| Formula | Space group | Case | Method | Result | measured |
|---|---|---|---|---|---|
| six-layer hexagonal barium ruthenium trioxide | - | - | DFT-r2SCAN | site magnetic moment (max.) 1.15 μ_B; volume magnetization μ0M 0.35 T; absolute DOS spin polarization at EF 100 %; energy change from FM to the most stable non-FM ordering 15 meV per magnetic atom | BaRuO3 (3C cubic perovskite, Pm-3m): saturation moment per atom 0.16 μB |
| orthorhombic TlPbZrTaO6 | Pmn21 | - | DFT-r2SCAN | formation energy per atom -2.59 eV atom⁻¹ | - |
| orthorhombic CaMg2Pd | Cmcm | - | DFT-r2SCAN | formation energy per atom -0.48 eV atom⁻¹ | - |
| triclinic Ge5As4P25 | P1 | - | r2SCAN+rVV10 | formation energy per atom 0.05 eV atom⁻¹ | - |
| cubic MnFeCoSi | F-43m | - | DFT-r2SCAN | bulk elastic modulus 238 GPa | - |
| KBaBi | F-43m | (110) surface | DFT-r2SCAN | surface energy γ 0.35 J/m^2 | - |
| Se6O11F2 | C2 | - | DFT-HSE06 | computed electronic band gap 5.17 eV | - |
| trigonal Pb2BiAsF4 | P3m1 | - | HSE06 with spin-orbit coupling | HSE06 k-linear spin-splitting coefficient at the CBM 2.35 eV Å; overall uniaxial spin fraction at the conduction band minimum in HSE06 50 %; Eg^dir − Eg (HSE06+SOC) 0.00 eV; HSE06-calculated overall uniaxial share of spin polarisation at the valence band edge 50 %; valley splitting energy at the top of the valence band with the HSE06 hybrid functional 0.000 meV; HSE06 Rashba fraction of the CBM spin texture 100 % | - |
| tetragonal Ag2CuTaSe4 | P-42m | gap: HSE06, wavelength: 198, period: 100, width: 30, height: 150 | Meep, on r2SCAN+rVV10 with the gap of HSE06 | wire-grid PER at 198 nm 31.0 dB; transmittance of the wire-grid polariser at a wavelength of 198 nm 31 % | - |
| rhombohedral ordered RuSe1.5S0.5 | R-3 | - | r2SCAN+rVV10 | net spin moment 0.00 μB per atom | - |
| trigonal ZrNbS4 | P-3m1 | - | r2SCAN+rVV10 | volume 21.2 Å3/atom | - |
| rock salt dysprosium monosulfide | - | (100) face | DFT-r2SCAN | vacuum work function 2.29 eV | - |
| tetragonal ordered Mg0.5Cd0.5S | I-42d | - | ensemble Monte Carlo (on r2SCAN's valleys corrected by HSE06) | relative decrease in electron velocity between the peak-velocity field and twice that field 33 %; maximum of the electron velocity–field curve 1.83 10⁷ cm/s; field strength at which the electron drift velocity rises to 90% of its maximum 91 kV/cm; electron drift mobility in the field direction from Monte Carlo simulation 290 cm2/V·s; electron peak-velocity field 120 kV/cm; average electron energy at 100 kV/cm 0.255 eV | - |
| Ag2Al2Se3S | C2 | - | DFT-r2SCAN | ion-clamped dielectric constant (r²SCAN) 5.89 | - |
| NiMn2Se4 | Fd-3m | - | DFT-PBEsol | average transport spin polarization P (phonon scattering only) 34 %; maximum spin polarization of the phonon-limited current over all directions 34 %; unsigned mean current spin polarisation with phonon scattering alone 34 %; lowest principal resistivity ρ_min at 300 K (phonon scattering only) 52.53 μΩ·cm | - |
| cubic ScOs2Ga | Fm-3m | - | DFT-r2SCAN | modulus of elasticity in shear 74 GPa; Young's modulus (Y) 199 GPa | - |